First-principles data

GeBiTe₃ (R3̄, rhombohedral) by PET-OMat-S+D3(BJ) (machine-learned potential) => volume 32 Å³/atom
Na₂Li₂TiO₄ (sodium lithium titanium oxide) (C2/m, monoclinic) by DFT (PBEsol) => theoretical smallest direct gap 2.602 eV
Si₄C₃Ge (Pmm2, orthorhombic) by PET-MAD-S 1.6 (machine-learned potential) => lowest optical phonon at the zone centre (negative if imaginary) 164.1 cm⁻¹
Mg4TeS3 (P-43m) by vdW-DF3-opt2 => formation energy -1.4 eV/atom
RbLi₂F₃ (rubidium lithium fluoride) (I4/mmm, tetragonal) by DFT (PBEsol) => bulk modulus 49 GPa
Rh₂CuAl intermetallic (I4/mmm, tetragonal), same cell size and shape as Pt₂CuAl by WC => density of states within about 0.2 eV of the Fermi level 1.065 states/eV per atom, mean Fermi velocity 3.392 10⁵ m/s
InGa₃P₂Sb₂ (R3m, rhombohedral), shear strain of +3% between the [112̄0] and [11̄00] directions by DFT (r2SCAN) (remark: without LO-TO splitting) => highest zone-center phonon 356 cm-1
KTiF₂BrCl (I4/mmm, tetragonal) by DFT-LDA (remark: doubtful: it includes the strain energy of another functional's geometry) => energy of mixing from KTiF2Cl2 and KTiF2Br2 in the P4/mmm structure 5.185 meV/atom
quartz-type AlAsO₄, +1.5% (0001) biaxial strain by DFT (PBEsol) => lowest optical phonon at the zone centre (negative if imaginary) 45.62 cm⁻¹
NbPt2 (Cmcm) by r2SCAN+SOC => volume 16 Å³/atom [experimental value: NbPt2 (Immm): volume = 15.60 Å³/atom (diffraction)]
Ga₃Al₂AsSb₄ (Imm2, orthorhombic), uniaxially strained by -0.75% along [010] by r2SCAN-L => volume 28 Å³/atom
HfZrAg (P4/nmm) by hybrid DFT (HSE06) => lowest optical phonon at the zone centre (negative if imaginary) 66.56 cm⁻¹
HfTiZr2S2Se6 (P1) by rVV10 => density 5.367 g/cm³, mean distance to the nearest neighbour 2.580 Å, lattice constant a 7.117 Å, lattice constant b 7.151 Å, lattice constant c 7.457 Å, mean distance from Hf to its 6 nearest neighbours 2.671 Å
Cu₂CdGeSeTe₃ (Cm, monoclinic), (001) plane strained biaxially by +1.5%, remaining dimensions unchanged by HSE03+SOC => theoretical smallest direct gap 0.295 eV
CsHgBiBr₃Cl₃ (P1, triclinic) by hybrid DFT (HSE06) => theoretical smallest direct gap 3.996 eV
In₃GaSe₄ (indium gallium selenide) (R3m, rhombohedral), +1.5% (0001) biaxial strain by HSE06+D3(BJ) => theoretical smallest direct gap 0.790 eV, energy relative to the unstrained cell 3.490 meV/atom, mean in-plane stress, positive in tension 1.355 GPa
Sc₂HfC₂ (scandium hafnium carbide) (Immm, orthorhombic) by DFT (PBEsol) => formation energy -0.6 eV/atom
KCdP (P-6m2) by r2SCAN+D3(BJ) => theoretical band gap 0.5 eV
LaPt₂Mg₂ intermetallic (P4/mmm, tetragonal) by DFT (PBEsol) (remark: without LO-TO splitting) => highest zone-center phonon 347 cm-1
Zr₄InC₂S (P6̄m2, hexagonal) by DFT (r2SCAN) => density of states within about 0.2 eV of the Fermi level 0.217 states/eV per atom
TiZrCu₂ intermetallic (P4mm, tetragonal), same cell size and shape as HfZrCu₂ by hybrid DFT (HSE06) => lowest optical phonon at the zone centre (negative if imaginary) 133.6 cm⁻¹
Bi₂S₂Se (R3̄m, rhombohedral) by HSE06+D3(BJ) => formation energy -0.4 eV/atom
In₂N (indium nitride) (R3̄m, rhombohedral), same cell size and shape as Sc₂N by HSEsol => density of states within about 0.2 eV of the Fermi level 0.228 states/eV per atom
AgNbO₃ (silver niobium oxide) (R3̄c, rhombohedral) by CHGNet 0.3.0 (machine-learned potential) => volume 13 Å³/atom [experimental value: AgNbO3 (Pbcm): volume = 12.15 Å³/atom (292 K, diffraction)]